Calculated properties

[r2SCAN+SOC] monoclinic BaAuSbSe3(010) surface in P2_1/m, d_slab = 8.1 Å: electron affinity = 3.8 eV
[DFT-r2SCAN] orthorhombic Sr2Ag5Zn5 in Pmmm: lattice constant a = 4.476 Å, lattice constant b = 5.448 Å, lattice constant c = 9.792 Å
[DFT-r2SCAN] orthorhombic ZnSnN2 in Pna2_1: lattice constant a = 5.854 Å, lattice constant b = 6.738 Å, lattice constant c = 5.480 Å, density = 6.518 g/cm³, mean distance to the nearest neighbour = 2.051 Å, shortest distance between two atoms = 2.047 Å; vs experimental value: ZnSnN2 (Pna21): a = 5.954 Å (film, synchrotron XRD, on the paper's own axes)
[rev-vdW-DF2] tetragonal LaY4Al5(101) surface in P4/mmm, d_slab = 10.6 Å (remark: doubtful: it includes the strain energy of another functional's geometry): surface energy = 1.5 J/m2
[DFT-PBEsol] In12SnBi3 in P4/mmm, neutral Sn-on-Bi antisite (site 1 of 2), 32-atom cell (remark: doubtful): density of states within about 0.4 eV of the Fermi level = 0.468 states/eV per atom
[DFT-PBEsol] C40 NbGe2, neutral niobium on the germanium site (NbGe), 27-atom supercell: density of states within about 0.4 eV of the Fermi level = 0.392 states/eV per atom
[r2SCAN+rVV10] cubic MnCo2Ge in Fm-3m, antimony-for-germanium substitution (SbGe), 1/8 substitution: density of states within about 0.4 eV of the Fermi level = 0.346 states/eV per atom, spin polarisation near the Fermi level = 62.41 %, net spin moment of the cell = 41.07 μB, largest spin moment on one atom = 3.309 μB
[DFT-r2SCAN] tetragonal YTi2Rh2 in I4/mmm: density of states within about 0.4 eV of the Fermi level = 0.870 states/eV per atom
[DFT-HSE06] orthorhombic Mg5Sn2(110) surface in Ibam, d_slab = 13.1 Å (remark: doubtful: it includes the strain energy of another functional's geometry): surface energy = 0.5 J/m2
[HSEsol] trigonal Ca3N2(11-20) surface in P-3m1, d_slab = 5.8 Å: ionization energy = 3.5 eV
[DFT-HSE06] monoclinic CsLiHgSe2 in C2/m, neutral missing selenium atom (VSe), 30-atom supercell: calculated widest gap near the Fermi level = 2.523 eV, calculated gap between filled and empty levels = 2.523 eV
[DFT-r2SCAN] V2WFe in Fm-3m, (110) surface, 4.2 Å film (remark: doubtful: a missing or small moment may come from starting with too little spin, or none): work function = 4.6 eV
[HISS] trigonal GaAlSeS in P-3m1, sheet, 4 layers thick: calculated smallest direct gap = 3.505 eV
[MS2] rhombohedral ZrNb3C4 in R-3m, neutral zirconium on the niobium site (ZrNb) (site 1 of 2), 32-atom supercell: density of states within about 0.4 eV of the Fermi level = 0.316 states/eV per atom
[optB88-vdW] CaCuAl in I4/mmm, (100) surface, 6.5 Å film: calculated band gap = 0.0 eV
[DFT-HSE06] monoclinic Sr2ZnGa2 in C2/m, neutral missing gallium atom (VGa) (9-fold site), 30-atom supercell: density of states within about 0.4 eV of the Fermi level = 0.497 states/eV per atom
[PET-OMat-S (machine-learned potential)] cubic TiFe2Rh in F-43m: bulk modulus = 174 GPa
[DFT-HSE06] tetragonal NiPdCu4Zn6 in I4/mmm: density of states within about 0.4 eV of the Fermi level = 0.263 states/eV per atom
[DFT-r2SCAN] cubic Fr2KYBr6 in Fm-3m, neutral yttrium on the potassium site (YK), relative to the pure elements, supercell of 40 atoms: defect formation energy = 3.0 eV
[DFT-HSE06] GeSe in Imm2, (010) surface, 15.8 Å film: mean distance to the nearest neighbour = 2.538 Å, distance between the film's outermost nuclei = 14.02 Å, shortest distance between two atoms = 2.502 Å
[BEEF-vdW] tetragonal AuSn3Sb2 in I4/mmm, neutral missing gold atom (VAu), relative to the pure elements, supercell of 30 atoms (remark: doubtful: it includes the strain energy of another functional's geometry): defect formation energy = 0.5 eV
[PET-OMAD-S (machine-learned potential)] orthorhombic Sn6SiGe3 in Imm2: longitudinal speed of sound in a polycrystal = 3.766 km/s, transverse speed of sound in a polycrystal = 2.006 km/s, elastic Debye temperature = 217.1 K
[DFT-r2SCAN] tetragonal Sc2GaSn3(001) surface in I4_1/amd, d_slab = 7.5 Å: density of states within about 0.2 eV of the Fermi level = 0.724 states/eV per atom
[DFT-r2SCAN] orthorhombic SrAs(100) surface in Immm, d_slab = 13.7 Å: electron affinity = 2.6 eV
[PET-OMat-S (machine-learned potential)] tetragonal UAsTe in P4/nmm, phosphorus-for-tellurium substitution (PTe), 1/8 substitution: substitution energy = 0.3 eV
[DFT-HSE06] Nb2VAu in P4/mmm: energy of formation = -0.1 eV/atom
[DFT-PBEsol] hexagonal Nb3Te4 in P6_3/m, cadmium-for-niobium substitution (CdNb), 1/18 substitution: density of states within about 0.4 eV of the Fermi level = 0.446 states/eV per atom
[DFT-HSE06] tetragonal La2Ni4GeP3 in P4mm, neutral phosphorus on the nickel site (PNi) (next to 2 Ge and 2 P), relative to the pure elements, supercell of 30 atoms (remark: doubtful: it includes the strain energy of another functional's geometry): defect formation energy = 1.8 eV
[DFT-PBEsol] monoclinic MgZn4SeTe4 in Cm: volume = 28 Å³/atom
[WC] AgSn2Bi in P21/m, (001) surface, 11.1 Å film: work function = 4.0 eV
[DFT-PBEsol] Rh2ZnIn5 in P42/m, (001) surface, 10.7 Å film: work function = 4.3 eV
[DFT-PBEsol] monoclinic K2NaGaI4 in P2/m, selenium-for-iodine substitution (SeI) (next to 2 Ga, 3 K and 1 Na), 25% Se substitution (remark: doubtful): net spin moment of the cell = 0.200 μB, largest spin moment on one atom = 0.063 μB